First-principles data

Q: What does PBE give for CdTe (cadmium telluride) (+2.4% (001) biaxial strain)?
A: The volume is 36.8 Å³ per atom.
In the lab, unstrained CdTe (F-43m) shows a volume of 34.01 Å³/atom (diffraction).

Task: estimate the GW (G0W0@LDA) result for wurtzite GaN in P63mc.
Answer: theoretical smallest direct gap 3.246 eV
Measurements on it find a band gap of 3.45 eV (298 K, direct).

Task: estimate the r2SCAN+rVV10 result for ordered Ga0.5Al0.5Sb in Cm (+1.6% strain along [001], no Poisson relaxation).
Answer: theoretical smallest direct gap 0.652 eV

Q: What does PBE give for TiO2 (titanium dioxide) in P3121 (-0.5% [0001] uniaxial strain) (remark: doubtful)?
A: The hole mass (harmonic mean over directions) is 1.689 m_e.
Measurements on unstrained TiO2 (anatase, I41/amd) find a hole mass of 0.8 m_e (298 K).

Task: estimate the PW91 result for a nanosheet of GeSSe (remark: doubtful: the smearing may have much effect on the result).
Answer: mean in-plane Young's modulus of the sheet 57.45 N/m

Task: estimate the PBEsol result for BaSrTi2O6 in Fm-3m (+1.2% biaxial strain in the (001) plane).
Answer: mean electron effective mass 0.57 electron masses

Q: What does PBE give for In2Al2NAs2Sb in Pmm2?
A: The volume is 23.6 Å³ per atom.

Task: estimate the PBEsol result for SrGa2Se4 (strontium selenogallate) in Cccm (+2.4% (010) biaxial strain, out-of-plane dimension fixed).
Answer: theoretical band gap 1.73 eV

Task: estimate the PET-OMat-S (machine-learned potential) result for Sc4CN3 in Pm-3m.
Answer: shear modulus (Hill average) 113.1 GPa, Young's modulus (Hill average) 280.5 GPa, elastic constant C11 324.6 GPa, elastic constant C12 107.5 GPa, elastic constant C44 116.2 GPa and Poisson's ratio (Hill average) 0.240

Q: What does PBEsol give for ordered ZnS0.75Se0.25 in P3m1 (-2% [11-20] uniaxial strain)?
A: The mean electron effective mass is 0.15 electron masses.

Q: What does MACE-MPA-0 (machine-learned potential) give for Zn2MgCd3O6 in P31m (-0.5% [11-20] uniaxial strain) (remark: without LO-TO splitting)?
A: The highest zone-center phonon frequency is 524 cm⁻¹.

Q: What does HSE06 give for Ti2PbSrO6 in Imm2 (+3% [001] uniaxial strain) (remark: doubtful: it includes the strain energy of another functional's geometry)?
A: The energy relative to the unstrained cell is 6.164 meV/atom.

Q: What does PBEsol give for NiCoRuGe6 in P3m1 (applied [1-100]–[0001] shear of +1.8%)?
A: The density of states within about 0.2 eV of the Fermi level is 0.452 states/eV per atom, the energy relative to the unstrained cell is 0.633 meV/atom and the shear stress is 0.678 GPa.

Task: estimate the PBEsol result for SnTiCa2O6 in P4/mmm.
Answer: volume 12.2 Å³ per atom

Task: estimate the PBE result for Ca2PI in R-3m (-1.2% [11-20] uniaxial strain).
Answer: lowest optical phonon at the zone centre (negative if imaginary) 60.83 cm⁻¹

Task: estimate the vdW-DF-C09 result for CdCo5O6 in P3m1 (at 8 GPa).
Answer: net magnetic moment 1.15 μB per atom

Q: What does r²SCAN give for ordered In0.75Ga0.25P in P-43m?
A: The theoretical band gap is 1.20 eV.
As measured, In0.75Ga0.25P (P63mc) has a band gap of 1.6 eV (nanostructure, 10 K, photoluminescence assigned to band-to-band emission).

Q: What does PBE give for Ta2LiNaO6 in R3 (-3% [11-20] uniaxial strain)?
A: The volume is 11.5 Å³ per atom.

Q: What does LDA give for AgLi2Sb in Cmcm?
A: The volume is 19.0 Å³ per atom.
In experiments on AgLi2Sb (F-43m), the volume is 17.83 Å³/atom (diffraction).

Task: estimate the PET-OMat-S (machine-learned potential) result for Mg3SSeTe in P3m1.
Answer: lowest optical phonon at the zone centre (negative if imaginary) 24.75 cm⁻¹

Q: What does PBE give for YScInN3 in P-3m1 (+2% biaxial strain in the (0001) plane) (remark: doubtful)?
A: The energy relative to the unstrained cell is 11.74 meV/atom.

Q: What does PBEsol give for ordered Sn0.4Ge0.2Si0.4 in R3m (+1% (0001) biaxial strain)?
A: The volume is 26.5 Å³ per atom.

Task: estimate the PBE result for fluorite-type PtGa2 in Fm-3m (+1.6% biaxial strain in the (001) plane).
Answer: volume 18.2 Å³ per atom
Experimentally, unstrained PtGa2 (Fm-3m) has a volume of 17.21 Å³/atom (diffraction).

Task: estimate the revPBE result for Ti2CaPbO6 in Cmcm.
Answer: volume 12.2 Å³ per atom